When Mg7Ti [P-6m2] (+1.5% biaxial strain in the (0001) plane) is calculated with AM05, the DOS near EF (about ±0.2 eV) is 0.671 states/eV per atom, the spin polarization near the Fermi level is 6.57 % and the largest local spin magnetic moment μ_spin is 1.187 μ_B.
We ran vdW-DF2 on PdAg3Sn4 [No. 10] and found that its calculated energy band gap is 0.0 eV.
We ran GGA-PBE on Ga6Al2NP7 [No. 6] (+0.8% biaxial strain in the (100) plane) and found that its CBM effective mass is 0.14 m_e.
When Na2CuF4 [P21/c] (-0.75% biaxial strain in the (100) plane) is calculated with PET-OMat-S (machine-learned potential), the volume is 13 Å³ per atom. When unstrained Na2CuF4 (P21/c) is measured, the volume is 12.26 Å³/atom (diffraction).
We ran r2SCAN meta-GGA on Hf5N5O2 [No. 12] (-0.5% uniaxial strain along [010]) and found that its longest center-to-vertex distance in the Hf coordination polyhedron is 2.387 Å and its mean ε_trans is 0.106 %.
We ran r2SCAN+rVV10 on ordered W0.5Mo0.5Se2 [No. 11] and found that its volume is 21 Å³ per atom.
When monoclinic zirconia is calculated with rigid-ion Morse (force field), the volume is 12 Å³ per atom. Measurements on it find a volume of 11.74 Å³/atom (diffraction).
We ran GGA-PBEsol on MnCo7 [P4/mmm] (+4.5% uniaxial strain along [100]) and found that its uniaxial stress (+ tensile, − compressive) is 7.946 GPa.
When Na6CuCrF12 [No. 148] is calculated with r2SCAN meta-GGA, the net spin moment is 0.2 μ_B/atom.
We ran r2SCAN meta-GGA on Pb4Zr2Sb2O13 [No. 44] (-3.6% uniaxial strain along [100], other dimensions held) and found that its E(ε) − E(0) is 17.11 meV atom⁻¹ and its uniaxial stress (+ tensile, − compressive) is -10.45 GPa.
We ran GGA-PBEsol on fct iron platinum (+1.5% biaxial strain in the (001) plane) and found that its cell length a is 2.726 Å, its lattice constant c is 3.657 Å, its calculated density is 15.33 g/cm^3, its mean distance to the closest neighbouring atom is 2.657 Å, its d_min(Pt–first shell) is 2.657 Å and its longest center-to-vertex distance in the Pt coordination polyhedron is 2.726 Å. Experiment gives unstrained FePt (tetragonal, P4/mmm) a = 2.72, c = 3.72 Å (primitive tetragonal cell, X-ray powder diffraction). Experiment gives unstrained FePt (tetraferroplatinum, P4/mmm) a density of 15.07 g/cm³.
We ran PBE+D4 on Cu6S2HCl [No. 5] (remark: doubtful) and found that its CBM effective mass is 0.36 m_e.